{"formula": "Cu2PbO2", "sg": "I41/amd, tetragonal", "xc": "GGA-PBEsol", "volume per atom [Å3/atom]": 14.7, "measured": "Cu2PbO2 (C2/c): volume 15.08 Å³/atom (diffraction)"}
{"formula": "Pd4Fe3", "sg": "R3, rhombohedral", "xc": "r²SCAN", "crystal density [g/cm^3]": 10.06, "mean nearest-neighbour distance [angstrom]": 2.636, "unit-cell parameter a [angstrom]": 7.108, "c-axis lattice parameter [angstrom]": 6.714, "⟨d_NN⟩ (Pd site, 12-fold coordination) [angstrom]": 2.714}
{"formula": "RhTeCl", "sg": "C2/m, monoclinic", "xc": "LDA", "remark": "doubtful", "electron effective mass [m₀]": 0.44}
{"formula": "ScMgNO", "sg": "Pbcm, orthorhombic", "case": "at 1.5 GPa", "xc": "LAK", "calculated energy gap [eV]": 2.14}